DFT results

| compound | space group | case | functional | result | experiment |
|---|---|---|---|---|---|
| CaBiO(CO₃)F | Pcca, #54 | - | r²SCAN | volume 12.2 Å^3/atom | volume 12.21 Å³/atom (diffraction) |
| MgCrF₆ | R-3, #148 | - | PBEsol+U | frequency of the most intense IR-active phonon 586 cm⁻¹; infrared intensity IIR of the strongest IR-active phonon 1372 km/mol; infrared intensity sum 3272 km/mol; maximum polar-mode LO frequency ωLO 711 cm⁻¹ | - |
| ZrRu₃C | Pm-3m, #221 | positive charge carriers (holes) | HSE06+SOC | 900 K Seebeck coefficient when doped to 1e+18 carriers per cubic centimeter 1 μV/K; 900 K Seebeck coefficient when doped to 1e+19 carriers per cubic centimeter 1 μV/K; 900 K Seebeck coefficient when doped to 1e+20 carriers per cubic centimeter 1 μV/K; 900 K Seebeck coefficient when doped to 1e+21 carriers per cubic centimeter 2 μV/K | - |
| Pb₈Cd(BO₃)₆ | R-3, #148 | - | r²SCAN | maximum polar-mode LO frequency ωLO 1304 cm⁻¹ | - |